PET-OMat-S (machine-learned potential) run on MnFeNi (P3m1) finished: GH = 102.0 GPa, polycrystalline Young's modulus (Hill) = 232.8 GPa, second-order elastic constant C11 = 267.0 GPa, second-order elastic constant C12 = 41.37 GPa, second-order elastic constant C13 = 6.00 GPa, second-order elastic constant C33 = 332.8 GPa; vs experimental value: MnFeNi (alloy, Fm-3m): shear modulus = 76.1 GPa (293 K)
SevenNet-l3i5 (machine-learned potential) run on Si5C3Ge2 (P3m1) finished: GH = 24.21 GPa, polycrystalline Young's modulus (Hill) = 67.03 GPa, second-order elastic constant C11 = 176.1 GPa, second-order elastic constant C12 = 72.12 GPa, second-order elastic constant C13 = 58.65 GPa, second-order elastic constant C33 = 144.2 GPa
PBE run on Sc2InGaN4 (Cmmm) finished: GH = 116.7 GPa, polycrystalline Young's modulus (Hill) = 287.3 GPa, isotropic Poisson ratio (VRH) = 0.231, polycrystalline P-wave velocity = 7.502 km s⁻¹, S-wave velocity of the polycrystalline material = 4.435 km s⁻¹
PET-OMAD-S (machine-learned potential) run on Nb4C3N (Pm-3m) finished: GH = 139.8 GPa, polycrystalline Young's modulus (Hill) = 357.9 GPa, second-order elastic constant C11 = 569.4 GPa, second-order elastic constant C12 = 122.7 GPa, second-order elastic constant C44 = 101.2 GPa, isotropic Poisson ratio (VRH) = 0.280